Computed values

According to DFT-r2SCAN, Ca3Cd2Cu2As4 (space group P-3m1) has a frequency of the lowest Γ-point optical mode (negative values denote imaginary frequencies) of 48.89 cm-1.
According to DFT-PBEsol, BaCdSn (space group P6_3mc) has a frequency of the lowest Γ-point optical mode (negative values denote imaginary frequencies) of 53.93 cm-1.
According to DFT-PBEsol, TiNb2Ru3 (space group P4/mmm) has an atomic volume of 15.0 Å³ per atom.
According to DFT-r2SCAN, SrAg5 (space group P6/mmm) (+1.5% isotropic strain within the (11-20) plane) has a strain component in the direction normal to (11-20) of -1.656 %.
According to PBEsol+DMFT, MnP-type nickel monosilicide (space group Pnma) (+4.5% isotropic strain within the (001) plane) has a calculated energy gap of 0.00 eV. Experiment gives unstrained NiSi (Pnma) a band gap of 0 eV (a metal, no gap).
According to DFT-HSE06, Pt5GaP (space group P4/mmm) (uniaxially strained by -1.5% along [110]) has a frequency of the lowest Γ-point optical mode (negative values denote imaginary frequencies) of 60.05 cm-1.
According to rVV10, TiSe3 (titanium triselenide) (space group Cmcm) has a frequency of the lowest Γ-point optical mode (negative values denote imaginary frequencies) of 36.35 cm-1.
According to DFT-r2SCAN, Ag2Al2SSe3 (space group C2) (remark: doubtful) has a hole effective mass (harmonic mean over directions) of 0.592 m_0.
At the PET-MAD-S 1.6+D3(BJ) (machine-learned potential) level, Bi4As2S3 (space group P-3m1) shows a compression modulus of 45 GPa.
According to mBEEF, ZnLaPt2Al2 (space group P-3m1) has a density of states N(E) averaged over approximately EF ± 0.2 eV of 0.413 states/eV per atom.
According to r2SCAN+SOC, ZnHfSb (space group P4/nmm) has a density of states N(E) averaged over approximately EF ± 0.2 eV of 0.379 states/eV per atom.
According to DFT-PBEsol, CsRbCa2Sb2 (space group P4mm) has a static relative permittivity of 11.7.
According to MACE-MPA-0 (machine-learned potential), Sb2S3 (antimony sulfide) (space group P2_1/m) (remark: doubtful: it relaxed to a cell whose proportions differ from the given one's by over 8%) has an enthalpy of formation of -0.22 eV atom⁻¹. In experiments on Sb2S3 (stibnite, Pnma), the formation enthalpy is -151.4 kJ/mol (298.15 K).
According to DFT-r2SCAN, PbS2 (lead(IV) sulfide) (space group I4/mcm) (uniaxially strained by +3.6% along [100]) has a total energy per atom referenced to zero strain of 3.422 meV/atom and an applied uniaxial stress (σ > 0 for tension) of 1.295 GPa.
At the HSE06+BSE level, KAg2InCl6 (space group R-3) shows a binding energy Eb of the lowest-energy direct exciton of 1.122 eV and a refractive index at 589 nm including excitonic effects of 1.846.
At the DFT-r2SCAN level, CdAc2O4 (space group I4/mmm) (on the lattice of MgAc2O4) (remark: without LO-TO splitting) shows a top zone-centre optical mode of 905 cm-1.